AsP [P-3m1], at 2 GPa | HSE06+D3(BJ) | atomic volume 18.7 Å³/atom
Ti2Se3 [No. 167], -0.5% biaxial strain in the (0001) plane | r2SCAN (remark: without LO-TO splitting) | highest-frequency Γ mode without LO–TO splitting 313 cm⁻¹
CaIn2Cl4 [No. 12] | r2SCAN+rVV10 | atomic volume 29.9 Å³/atom
Sc2MgSe4 [No. 160] | r2SCAN | theoretical Eg (direct) 1.684 eV; vs lab value: Sc2MgSe4 (Fd-3m): optical gap = 2.3 eV (a weak edge, below a stronger one near 2.8 eV, at 295 K, from a Tauc plot of absorption, on a powder)
LiNbO3 (lithium metaniobate) [No. 99] | TPSSh | theoretical band-gap energy 2.96 eV; vs lab value: LiNbO3 (R3c): band gap = 3.9 eV
Ni3CuN [No. 221] | RPA@PBEsol (remark: doubtful: it includes the strain energy of another functional's geometry) | ΔEf 0.04 eV/atom
LuNbSe4 [No. 15] | r2SCAN | ΔEf -1.23 eV/atom
MgCl2 (anhydrous magnesium chloride) [No. 122] | PBEsol | static relative permittivity 4.0